First-principles data

ZnIn2O4 [Imma] by r2SCAN meta-GGA → density 6.738 g/cm³, mean distance to the nearest neighbour 2.094 Å, lattice constant a 6.252 Å, lattice constant b 6.381 Å, lattice constant c 8.871 Å, mean distance from the In site to its first shell of neighbours 2.128 Å
SnPAsO6 [P312] by r2SCAN meta-GGA → density 5.069 g/cm³, mean distance to the nearest neighbour 1.817 Å, lattice constant a 4.721 Å, lattice constant c 5.441 Å, mean distance from the P site to its 6 nearest neighbours 1.718 Å
ordered ZrAgAl0.75Ga0.25 [Imm2] by r2SCAN meta-GGA → density 7.073 g/cm³, mean distance to the nearest neighbour 2.739 Å, lattice constant a 4.503 Å, lattice constant b 12.66 Å, lattice constant c 7.800 Å, mean distance from Al to its 3 nearest neighbours 2.597 Å
La2Ni8AlSi [Immm] by r2SCAN meta-GGA → density 7.723 g/cm³, mean distance to the nearest neighbour 2.475 Å, lattice constant a 5.190 Å, lattice constant b 7.991 Å, lattice constant c 8.321 Å, mean distance from the Al site to its 8 nearest neighbours 2.460 Å
Mo3WO12 [Pm] by HSE06 hybrid DFT → density 4.905 g/cm³, mean distance to the nearest neighbour 1.757 Å, lattice constant a 3.970 Å, lattice constant b 7.320 Å, lattice constant c 7.732 Å, β of the conventional cell 90.01 °
LaIrSi3 [I4mm] by DFT (PBEsol) → density 7.764 g/cm³, mean distance to the nearest neighbour 2.524 Å, lattice constant a 4.255 Å, lattice constant c 9.814 Å, mean distance from the La site to its 17 nearest neighbours 3.257 Å [expt.: a = 4.278, c = 9.83 Å (diffraction)]
Ca4CuAu3Ga2 [Cm] by r2SCAN meta-GGA → density 7.085 g/cm³, mean distance to the nearest neighbour 2.787 Å, lattice constant a 7.180 Å, lattice constant b 8.947 Å, lattice constant c 7.200 Å, β of the conventional cell 104.7 °
Au2PdSn [R3m] by r2SCAN meta-GGA → density 12.81 g/cm³, mean distance to the nearest neighbour 2.701 Å, lattice constant a 4.498 Å, lattice constant c 13.74 Å, mean distance from the Pd site to its 7 nearest neighbours 2.734 Å
ordered Cs0.5Rb1.5Te0.5Se0.5 [I212121] by HSE06 hybrid DFT → density 3.318 g/cm³, mean distance to the nearest neighbour 3.592 Å, lattice constant a 8.432 Å, lattice constant b 8.431 Å, lattice constant c 16.78 Å, mean distance from Te to its 8 nearest neighbours 3.710 Å
cubic SrCl2, -2.4% uniaxial strain along [110] by HSE06+D3 → density 3.127 g/cm³, mean distance to the nearest neighbour 2.987 Å, shortest distance from Cl to its first shell of neighbours 2.987 Å, longest distance from Cl to its first shell of neighbours 3.039 Å, mean transverse strain 0.906 % [expt.: unstrained SrCl2 (fluorite, Fm-3m): density 3.052 g/cm³ (300 K, X-ray density)]
InLaPt4 [F-43m] by r2SCAN meta-GGA → density 15.06 g/cm³, mean distance to the nearest neighbour 2.867 Å, lattice constant a 7.698 Å, mean distance from the In site to its 16 nearest neighbours 3.225 Å
ZrMnCoGe [F-43m], -3% biaxial strain in the (001) plane by HSE06 hybrid DFT → density 8.941 g/cm³, mean distance to the nearest neighbour 2.560 Å, shortest distance from Zr to its first shell of neighbours 2.560 Å, longest distance from Zr to its first shell of neighbours 2.560 Å, strain normal to the (001) plane 2.222 %
PtCu2 [P-62m] by r2SCAN meta-GGA → density 13.43 g/cm³, mean distance to the nearest neighbour 2.555 Å, lattice constant a 7.194 Å, lattice constant c 2.666 Å, mean distance from the Pt site to its 11 nearest neighbours 2.610 Å
Li2O [Fm-3m], +3% uniaxial strain along [001] by r2SCAN meta-GGA → density 2.024 g/cm³, mean distance to the nearest neighbour 1.997 Å, shortest distance from Li to its first shell of neighbours 1.997 Å, longest distance from Li to its first shell of neighbours 1.997 Å, mean transverse strain -0.220 % [expt.: unstrained Li2O (Fm-3m): density 2010 kg/m³ (298 K, theoretical density)]
PbWO5 [Cm] by r2SCAN meta-GGA → density 7.367 g/cm³, mean distance to the nearest neighbour 1.917 Å, lattice constant a 14.36 Å, lattice constant b 3.790 Å, lattice constant c 3.903 Å, β of the conventional cell 90.54 °
ordered Al1.5Ga0.5NAs [Cmm2] by DFT (PBEsol) → density 4.317 g/cm³, mean distance to the nearest neighbour 2.085 Å, lattice constant a 6.960 Å, lattice constant b 7.178 Å, lattice constant c 5.060 Å, mean distance from the Al site to its first shell of neighbours 2.069 Å
WTaTiC3 [P-6] by r2SCAN meta-GGA → density 11.38 g/cm³, mean distance to the nearest neighbour 2.204 Å, lattice constant a 5.184 Å, lattice constant c 2.815 Å, mean distance from the Ta site to its 6 nearest neighbours 2.245 Å
Ga2SeS2 [Imm2] by r2SCAN meta-GGA → density 4.092 g/cm³, mean distance to the nearest neighbour 2.326 Å
Sb2SeS3 [Cm] by r2SCAN+D3(BJ) → density 4.508 g/cm³, mean distance to the nearest neighbour 2.375 Å, lattice constant a 10.85 Å, lattice constant b 3.922 Å, lattice constant c 7.746 Å, β of the conventional cell 110.7 °
ScTaB2 [Amm2] by r2SCAN meta-GGA → density 8.497 g/cm³, mean distance to the nearest neighbour 2.143 Å, lattice constant a 3.139 Å, lattice constant b 3.400 Å, lattice constant c 9.065 Å, mean distance from the Ta site to its 6 nearest neighbours 2.401 Å
LaPt2Al2 [P4/mmm] by r2SCAN meta-GGA → density 9.793 g/cm³, mean distance to the nearest neighbour 2.695 Å, lattice constant a 4.211 Å, lattice constant c 5.575 Å, mean distance from the Al site to its 4 nearest neighbours 2.551 Å
RbGaBrCl2 [P1] by r2SCAN meta-GGA → density 2.990 g/cm³, mean distance to the nearest neighbour 2.505 Å, lattice constant a 7.107 Å, lattice constant b 7.228 Å, lattice constant c 8.250 Å, mean distance from Cl to its nearest neighbour 2.244 Å
AlNbPt2 [P4/mmm] by r2SCAN meta-GGA → density 13.91 g/cm³, mean distance to the nearest neighbour 2.674 Å, lattice constant a 2.874 Å, lattice constant c 7.373 Å, mean distance from the Al site to its 12 nearest neighbours 2.696 Å
TaAsSe [Pbcm] by DFT (PBEsol) → density 9.852 g/cm³, mean distance to the nearest neighbour 2.597 Å, lattice constant a 6.324 Å, lattice constant b 7.100 Å, lattice constant c 5.028 Å, mean distance from the Se site to its 3 nearest neighbours 2.719 Å
Ga4TeS3H4 [P1] by r2SCAN+D3(BJ) → density 3.471 g/cm³, mean distance to the nearest neighbour 1.831 Å, lattice constant a 3.714 Å, lattice constant b 6.384 Å, lattice constant c 10.76 Å, mean distance from S to its 3 nearest neighbours 2.354 Å
Cs2Hg3Zr2S8 [P-1] by HSE06 hybrid DFT → density 4.608 g/cm³, mean distance to the nearest neighbour 2.566 Å, lattice constant a 6.808 Å, lattice constant b 8.197 Å, lattice constant c 9.355 Å, mean distance from the Zr site to its 4 nearest neighbours 2.413 Å
V3Te4 [P63/m] by r2SCAN meta-GGA → density 6.699 g/cm³, mean distance to the nearest neighbour 2.661 Å, lattice constant a 10.33 Å, lattice constant c 3.560 Å, mean distance from the V site to its 8 nearest neighbours 2.771 Å
Ag2BiGaO4 [P-3m1] by r2SCAN meta-GGA → density 7.862 g/cm³, mean distance to the nearest neighbour 2.109 Å, lattice constant a 3.242 Å, lattice constant c 12.96 Å, mean distance from the Bi site to its 6 nearest neighbours 2.335 Å
MgRuAgSi [F-43m] by r2SCAN meta-GGA → density 7.502 g/cm³, mean distance to the nearest neighbour 2.658 Å, lattice constant a 6.139 Å, mean distance from the Ag site to its 8 nearest neighbours 2.658 Å
Y2SiGeO7 [P21/m] by r2SCAN meta-GGA → density 4.456 g/cm³, mean distance to the nearest neighbour 1.769 Å, lattice constant a 5.167 Å, lattice constant b 8.061 Å, lattice constant c 7.437 Å, β of the conventional cell 110.0 °
MgCuP [P63mc] by r2SCAN meta-GGA → density 4.443 g/cm³, mean distance to the nearest neighbour 2.460 Å, lattice constant a 3.953 Å, lattice constant c 6.563 Å, shortest distance from Cu to another atom 2.375 Å
La4Te3SeCl4 [Fmm2] by r2SCAN+D3(BJ) → density 4.464 g/cm³, mean distance to the nearest neighbour 2.923 Å, lattice constant a 8.927 Å, lattice constant b 12.31 Å, lattice constant c 15.70 Å, mean distance from Se to its 4 nearest neighbours 3.034 Å